Simulation summary

We ran PBEsol+D3(BJ) on a (110) slab of cubic zinc selenide (d_slab = 18.3 Å) and found that its electron affinity χ is 4.3 eV. Experiment gives it an electron affinity of 4.12 eV ((110) face, photoemission ionisation energy minus band gap).
We ran DFT (PBEsol) on a (001) film of CoO (about 12 Å thick) (remark: not the ground state) and found that its work function is 4.4 eV.
When Pb substituting for Ga (site 1 of 2) in In2GaP3 (space group P3m1) (1 in 6) is calculated with vdW-DF-cx (remark: doubtful), the net spin magnetization integrated over the cell is 0.109 μ_B and the maximum local spin moment is 0.022 μ_B.
We ran DFT (PBEsol) on a (112̄0) slab of hexagonal VSnH (space group P6̄m2) (d_slab = 4.9 Å) and found that its work function is 3.9 eV.
When orthorhombic ordered Ta₀.₂₅Nb₀.₇₅N (space group Imm2) is calculated with PET-MAD-S 1.6 (machine-learned potential), the lowest Γ-point phonon frequency excluding acoustic modes (imaginary reported as negative) is 144.0 cm-1.
When a 2D form of 4H-tin disulfide (3-layer stack) is calculated with PET-MAD-S 1.6+D3(BJ) (machine-learned potential), the cleaving energy is 0.3 J/m2.
When monoclinic NaGeSiN₃ (space group Cm) is calculated with DFT-LDA, the formation energy is -1.1 eV/atom.
We ran HSE06+D3(BJ) on a (112̄0) slab of trigonal ordered CdS₀.₅Se₀.₅ (space group P3m1) (d_slab = 8.6 Å) and found that its calculated electronic band gap is 2.6 eV.
When rhombohedral K₄ZnCSe (space group R3m) is calculated with DFT (PBE), the formation energy is 0.0 eV/atom.
We ran HSEsol on a (100) slab of monoclinic ordered Mg₀.₂Zn₀.₈O (space group C2/m) (d_slab = 17.4 Å) and found that its ionisation energy is 5.6 eV.
We ran DFT (PBE) on FeSi-type osmium monosilicide and found that its calculated largest gap near EF is 0.537 eV and its calculated HOMO-LUMO gap is 0.537 eV. When it is measured, the band gap is 0.34 eV (cubic).
When trigonal Bi₂Te (space group P3̄m1) is calculated with r²SCAN+rVV10 (remark: doubtful), the mean density of states in a window of roughly ±0.4 eV centred on EF is 0.501 states/eV per atom.
When a neutral Ta-on-Nb antisite in TaNbC2 (space group P3m1) (36-atom cell) is calculated with DFT (PBEsol), the average outward displacement of the defect's nearest neighbors is -0.007 Å and the maximum change in position of a host atom is 0.007 Å.
When a 2D form of monoclinic In₆Se₅S (space group Cm) (1 monolayer) is calculated with rev-vdW-DF2, the formation energy is -0.4 eV/atom.
We ran DFT (PBE) on a film, in (110) orientation, of AgCuAl₂ (thickness ~8 Å, Au replacing the outermost Ag atoms) and found that its work function is 4.3 eV.
We ran DFT (PBE) on a neutral Ni vacancy (site 2 of 2) in CoNi3Si8 (space group Pmmm) (24-atom cell) and found that its mean density of states in a window of roughly ±0.4 eV centred on EF is 0.259 states/eV per atom.
We ran DFT-LDA on a (0001) slab of hexagonal CoNi₃ (space group P6₃/mmc) (d_slab = 8.0 Å) (remark: doubtful: it includes the strain energy of another functional's geometry) and found that its specific surface energy is 2.5 J/m2.
We ran vdW-DF on the point defect Vac_Sb[0] (site 1 of 2) in rhombohedral GeSb₂S₂Te₂ (space group R3m) (28-atom simulation cell) and found that its calculated HOMO-LUMO gap is 0.000 eV.
When a (0001) slab of hcp manganese (d_slab = 8.0 Å) is calculated with r2SCAN meta-GGA (remark: doubtful), the calculated electronic band gap is 0.0 eV. As measured, bulk Mn (P4132) has a band gap of 0 eV (a metal, no gap).
When the point defect Pb_Sn in cubic Ba₂TiSnO₆ (space group Fm3̄m) (on 1 of 4 sublattice sites) is calculated with r2SCAN meta-GGA, the energy of substitution is 2.9 eV.
We ran DFT-LDA on LaCrO3 (space group Pnma) (remark: not the ground state) and found that its a-axis length is 5.407 Å, its b is 7.657 Å and its cell length c is 5.439 Å. As measured, LaCrO3 (Pnma) has a = 5.513, b = 5.476, c = 7.759 Å (orthorhombic perovskite, 300 K, Pbnm setting, on the paper's own axes).
We ran DFT (PBE) on the point defect Zr_Ge in a sheet of germanium diselenide (GeSe₂) (on 1 of 12 sublattice sites) and found that its work function is 5.7 eV.
When a (010) slab of orthorhombic ordered Si₀.₅Ge₀.₅ (space group Amm2) (5.9 Å layer with hydrogen surface passivation) is calculated with DFT-LDA, the ionisation energy is 4.8 eV.
We ran r2SCAN meta-GGA on the point defect N_O in tetragonal Mg₂ZrO₄ (space group I4̄2d) (x_N = 3.12%) and found that its net spin magnetization integrated over the cell is 1 μ_B and its maximum local spin moment is 0.640 μ_B.